Simulation summary

r²SCAN predicts that In3AlO6 (space group R3) has a calculated smallest valence-to-conduction band gap at the same k-point of 2.261 eV. PBEsol predicts that Pb$_2$TiSnO$_6$ (space group P4/mmm, no. 123) (under 15 GPa) has a calculated smallest valence-to-conduction band gap at the same k-point of 1.769 eV. GW (G0W0 from PBEsol) predicts that C (space group Fd-3m) (-3% uniaxial strain along [001], other dimensions held) has a calculated smallest valence-to-conduction band gap at the same k-point of 6.844 eV. Experiment gives unstrained C (diamond, Fd-3m) a smallest direct gap of 7.3 eV (Γ25'v to Γ15c). GW (G0W0 from PBE) gives ordered Sn$_{0.25}$Ge$_{0.75}$S (space group Pm, no. 6) (remark: doubtful: the gap is so narrow that the bands may be crossed or inverted) a calculated smallest valence-to-conduction band gap at the same k-point of 0.117 eV. In the lab, Sn0.25Ge0.75S (Pnma) shows a smallest direct gap of 1.43 eV (nanostructure, diffuse reflectance). AM05 predicts that delafossite CuAlO$_2$ (space group R$\bar{3}$m, no. 166) has a calculated smallest valence-to-conduction band gap at the same k-point of 2.674 eV. HSE06 predicts that AlVO$_4$ (space group Cmmm, no. 65) has a calculated smallest valence-to-conduction band gap at the same k-point of 1.482 eV. PBE0@PBE predicts that Ge$_2$Si (space group I$\bar{4}$m2, no. 119) has a calculated smallest valence-to-conduction band gap at the same k-point of 1.588 eV. HSE06@PBE predicts that ordered In$_{0.4}$Ga$_{0.6}$N (space group C2, no. 5) has a calculated smallest valence-to-conduction band gap at the same k-point of 1.744 eV. Experimentally, In0.4Ga0.6N (alloy, P63mc) has a band gap of 2.05 eV (film, optical transmission).